Measurements on SiC (2H, P63mc) find a band gap of 3.2 eV. HSE06 predicts that trigonal SiC in P3m1 has a calculated E_gap of 1.39 eV. WC gives tetragonal RhO₂ (rhodium oxide) in P4₂/mnm a calculated E_gap of 0.00 eV. Experimentally, GeS (Pnma) has a band gap of 1.6 eV (nanostructure, 60 layers, absorption edge). HSE06@PBE gives an isolated sheet of α-GeS (4 layers thick) a calculated E_gap of 1.88 eV. In experiments on YTaO4 (phase not stated), the optical gap is 5.1 eV (absorbance spectrum). GGA-PBE predicts that YTaO4 in P21 has a calculated E_gap of 3.16 eV. Measurements on bulk FeAsS (P21/c) find a band gap of 0.78 eV. PW91 gives the (001) surface of FeAsS in P21/c (5.2 Å film) (remark: doubtful: the gap is so narrow that the bands may be crossed or inverted) a calculated E_gap of 0.02 eV. HSE06@PBE gives trigonal Sn₂GeSeTe₂(112̄0) surface in P3m1 (film thickness 6.4 Å) a calculated E_gap of 0.63 eV. LDA gives ZrTiRe4 in P63mc a calculated E_gap of 0.00 eV. PBE0 predicts that a sheet of NbMoReS6 in Cm (1 layer) has a calculated E_gap of 2.33 eV. GGA-PBEsol predicts that orthorhombic Mg₂FeNiF₈ (magnesium iron nickel fluoride) in Immm (remark: doubtful: the gap is so narrow that the bands may be crossed or inverted) has a calculated E_gap of 0.08 eV. HSE06@PBE predicts that Bi2Sb2Se3TeS2 in Pm has a calculated E_gap of 0.43 eV. LDA+U predicts that triclinic Li₂VMoO₄ (lithium vanadium molybdenum oxide) in P1̄ has a calculated E_gap of 0.00 eV. In the lab, LuVO4 (I41/amd) shows a band gap of 3.79 eV (normal-incidence reflectance maximum). HSE06 predicts that zircon-type LuVO₄ in I4₁/amd has a calculated E_gap of 4.48 eV.